First-principles data

Q: What does PBE0@PBE give for zinc-blende SiGe (F-43m) (-1.6% biaxial strain in the (110) plane)?
A: The computed direct band gap is 3.240 eV.

Q: What does LDA give for GeO2 (P3_121, trigonal) (under an applied pressure of 6 GPa)?
A: The computed E_gap is 3.55 eV.
When GeO2 (rutile, P42/mnm) at ambient pressure is measured, the band gap is 4.68 eV (10 K, optical absorption).

Q: What does r²SCAN give for Ti2MoPt (Fm-3m, cubic)?
A: The formation enthalpy is -0.71 eV per atom.

Q: What does GGA-PBE give for tetragonal BaFe2As2 (+3% [110] uniaxial strain, lateral dimensions fixed) (remark: doubtful)?
A: The avg. NN distance r_NN is 2.552 Å, the shortest As–neighbor distance in the first coordination shell is 2.335 Å and the longest As bond length in the first coordination shell is 2.335 Å.

Task: estimate the MACE-MPA-0 (machine-learned potential) result for KLaZrTiO6 (P2/m).
Answer: VRH shear modulus G 87.62 GPa and Young's modulus (Voigt–Reuss–Hill average) 222.1 GPa

Q: What does GGA-PBE give for Co2C (Pnnm, orthorhombic) (biaxial ε_∥ = +2.4%, (001) plane)?
A: The average volume per atom is 9.4 Å³ per atom.
When unstrained Co2C (Pnnm) is measured, the volume is 9.38 Å³/atom (diffraction).

Task: estimate the Stillinger-Weber (force field) result for Cd5S2Se2Te (I-4m2, tetragonal) (biaxial ε_∥ = +1.5%, (100) plane).
Answer: strain energy 4.014 meV atom⁻¹ and avg. in-plane stress (+ = tension) 1.529 GPa

Task: estimate the GGA-PBE result for HfZr3O8 (Pmm2, orthorhombic) (biaxial ε_∥ = -1.6%, (100) plane).
Answer: strain energy 4.875 meV atom⁻¹ and avg. in-plane stress (+ = tension) -4.378 GPa

Q: What does LDA give for rhombohedral Bi (biaxial ε_∥ = -0.5%, (0001) plane)?
A: The near-Fermi-level density of states (DOS, window half-width ≈ 0.2 eV) is 0.084 states/eV per atom, the strain energy is 0.454 meV atom⁻¹ and the avg. in-plane stress (+ = tension) is -0.404 GPa.

Q: What does GGA-PBE give for an atomically thin sheet of YZrCl2 (remark: doubtful)?
A: The work function φ is 4.89 eV.

Task: estimate the GGA-PBEsol result for Al3As2P (P3m1, trigonal).
Answer: electron effective mass m* 0.32 m_0

Task: estimate the TPSS result for NaLaZr2O6 (P4/mmm, tetragonal).
Answer: electron effective mass m* 0.59 m_0

Q: What does GGA-PBEsol give for Nb8C5 (R-3m, rhombohedral)?
A: The near-Fermi-level density of states (DOS, window half-width ≈ 0.4 eV) is 0.468 states/eV per atom.

Q: What does GGA-PBEsol give for WAs (I4_1md, tetragonal)?
A: The stiffness matrix element C13 is 171.5 GPa, the stiffness matrix element C33 is 270.1 GPa and the stiffness matrix element C44 is 80.48 GPa.

Q: What does PBE+U give for Eu3Fe6Ga2 (Im-3m, cubic)?
A: The average volume per atom is 17.4 Å³ per atom.

Task: estimate the GGA-PBEsol result for Heusler LiAg2In.
Answer: near-Fermi-level density of states (DOS, window half-width ≈ 0.2 eV) 0.270 states/eV per atom, average v_F 12.64 10⁵ m/s, VRH shear modulus G 20.55 GPa, Young's modulus (Voigt–Reuss–Hill average) 56.52 GPa, stiffness matrix element C11 82.94 GPa and stiffness matrix element C12 71.87 GPa

Task: estimate the GGA-PBEsol result for Hg2Ge2N3Cl3 (R3).
Answer: formation enthalpy 0.00 eV per atom

Task: estimate the SevenNet-l3i5 (machine-learned potential) result for Tl3AsSe3 (R3m).
Answer: average volume per atom 31.7 Å³ per atom
As measured, Tl3AsSe3 (R3m) has a volume of 28.50 Å³/atom (diffraction).

Task: estimate the MACE-MPA-0 (machine-learned potential) result for Sb4Si3O12 (I-43d, cubic).
Answer: min. optical phonon freq. at Γ (imag. as negative) 71.27 cm⁻¹

Task: estimate the optB88-vdW result for Al2SeS (P-6m2, hexagonal).
Answer: electron effective mass m* 0.50 m_0

Q: What does PET-MAD-S 1.6 (machine-learned potential) give for Sc2Nb2Al3 (P6/mmm, hexagonal)?
A: The stiffness matrix element C44 is 67.20 GPa.

Q: What does GGA-PBE give for HfW2N3 (P-3m1, trigonal) (under an applied pressure of 8 GPa)?
A: The cell length a is 3.058 Å, the cell parameter along the c axis is 7.767 Å, the density ρ is 15.53 g/cm³, the avg. NN distance r_NN is 2.167 Å, the shortest W–neighbor distance in the first coordination shell is 2.144 Å and the longest W bond length in the first coordination shell is 2.239 Å.

Q: What does PET-MAD-S 1.6 (machine-learned potential) give for Ba2ZrTiO6 (P4/mmm) (+3% biaxial strain in the (100) plane)?
A: The average volume per atom is 14.4 Å³ per atom.

Task: estimate the mBJ result for tetragonal perovskite PbTiO3.
Answer: hole eff. mass (directional harmonic avg.) 0.586 m_0